Computed values

Q: What does DFT-HSE06 give for Ca(BF4)2 in I41/acd?
A: The theoretical E_g^dir is 10.76 eV.

Task: estimate the HSEsol result for Zn24Be7SnTe32 in P-43m.
Answer: volume 26.9 Å³ per atom

Q: What does HSE06+D3 give for Au4Sb4P8IF47 in P1?
A: The E_form is -2.24 eV atom⁻¹.

Q: What does HSE06+D3 give for TlBi5B10O24 in P-1?
A: The theoretical E_g^dir is 3.34 eV, the theoretical E_g^SOC is 3.25 eV, the density is 6.31 g/cc and the ΔE vs. competing phases is 34 meV atom⁻¹.

Q: What does DFT-r2SCAN give for Ag3AsS3 in P213?
A: The volume is 24.0 Å³ per atom.
When Ag3AsS3 (R3c) is measured, the volume is 21.03 Å³/atom (300 K, diffraction).

Q: What does DFT-r2SCAN give for K5Na24 in I-43m?
A: The magnetic moment per atom is 0.00 μB per atom.

Q: What does DFT-r2SCAN give for the (103) surface of CaIr2Si2 in P4/nmm?
A: The work function is 4.16 eV.

Q: What does r2SCAN+rVV10 give for VTeO4F in P2_1?
A: The density is 4.62 g/cc, the ΔE vs. competing phases is 34 meV atom⁻¹ and the crystal binding energy relative to isolated atoms is 4.82 eV atom⁻¹.

Q: What does DFT-r2SCAN give for the (331) surface of Ba2RhH6 in Fm-3m?
A: The E_surf is 0.56 J m-2.

Task: estimate the DFT-r2SCAN result for HfMn2Pt3Sb3 in Imm2.
Answer: magnetic moment per atom 1.00 μB per atom

Task: estimate the DFT-PBEsol result for BaAg in Cmcm.
Answer: modulus of rigidity (G) 12 GPa and Young's modulus (Y) 31 GPa

Task: estimate the DFT-r2SCAN result for Rh2Au3Zn3 in Pmma.
Answer: theoretical E_g 0.00 eV